hexagonal PtPb in P6₃/mmc | DFT-r2SCAN | volume 22.2 Å3/atom; vs experiment: volume = 21.49 Å³/atom (diffraction)
TaVMoP3 in P3m1, on the lattice of TaNbMoP3 | DFT-PBE | DOS within ~0.2 eV of EF 0.463 states/eV per atom
rock-salt calcium monoselenide in Fm3̄m, +2.4% isotropic strain within the (001) plane | GW (G0W0@PBE) | computed direct band gap 4.551 eV; vs experiment: unstrained CaSe (Fm-3m): smallest direct gap = 4.9 eV
RuCu in P-6m2 | DFT-PBEsol | product of resistivity and electron mean free path in the ab plane 4.154 10⁻¹⁶ Ω m² | c-axis resistivity–mean free path product 5.857 10⁻¹⁶ Ω m²